DFT results

Q: What does DFT (PBEsol) give for a (1 1 0)-oriented tantalum pentoxide surface (Cmmm) (11.1 Å thick layer)?
A: The electron affinity is 4.21 eV.
Experimentally, Ta2O5 (phase not stated) has an electron affinity of 3.3 eV.

Task: estimate the hybrid DFT (HSE06) result for Tl₃NS₃ (R3m).
Answer: theoretical band gap 0.82 eV

Task: estimate the PBE+D3(BJ) result for a sheet of Ge2P2Te (P-3m1) (3 layers).
Answer: density of states within about 0.2 eV of the Fermi level 0.408 states/eV per atom

Q: What does DFT (PBE) give for a (1 0 0)-oriented TaNbN surface (P4/nmm) (4.7 Å thick layer)?
A: The surface energy is 2.43 J/m².

Q: What does DFT (PBEsol) give for a neutral vacancy on the Al sublattice (V_Al) (site 2 of 6) in Ru₃CoAl₆ (P3m1) (30 atoms per supercell, pure elements as reference)?
A: The formation energy is 3.47 eV.

Task: estimate the WC result for a (0 1 0)-oriented InPb surface (C2/m) (13.7 Å thick layer) (remark: doubtful: it includes the strain energy of another functional's geometry).
Answer: surface energy 0.47 J/m²

Q: What does rSCAN give for NaAlSi (P4/nmm)?
A: The density of states within about 0.4 eV of the Fermi level is 0.110 states/eV per atom.

Q: What does DFT-LDA give for α-copper indium diselenide?
A: The elastic constant C44 is 34.50 GPa, the Poisson's ratio (Hill average) is 0.341, the longitudinal speed of sound in a polycrystal is 4.131 km/s, the transverse speed of sound in a polycrystal is 2.030 km/s and the elastic Debye temperature is 236.5 K.
Experiment gives CuInSe2 (I-42d) a Poisson's ratio of 0.35 (polycrystal, 295 K, from pulse-echo speeds of sound), a longitudinal speed of sound of 4.143 km/s (polycrystal, 295 K, ultrasonic pulse-echo), a transverse speed of sound of 1.982 km/s (polycrystal, 295 K, ultrasonic pulse-echo) and a Debye temperature of 228 K (calorimetric, adiabatic microcalorimetry from 2 K).

Task: estimate the DFT (PBEsol) result for the (11-20) surface of CaZn2AsSb (P3m1) (6.4 Å film).
Answer: mean distance to the nearest neighbour 2.607 Å, distance between the film's outermost nuclei 4.940 Å and shortest distance between two atoms 2.458 Å

Task: estimate the Stillinger-Weber (force field) result for Zn2SSe (R3m).
Answer: volume 21.4 Å³ per atom

Task: estimate the DFT (PBEsol) result for NbWO₄ (Cmmm).
Answer: lowest optical phonon at the zone centre (negative if imaginary) 126.8 cm⁻¹

Q: What does DFT (r2SCAN) give for a substitutional Ga impurity at the Al site (Ga_Al) in MoRu₂Al (Fm3̄m) (1/8 substitution)?
A: The density of states within about 0.4 eV of the Fermi level is 0.747 states/eV per atom.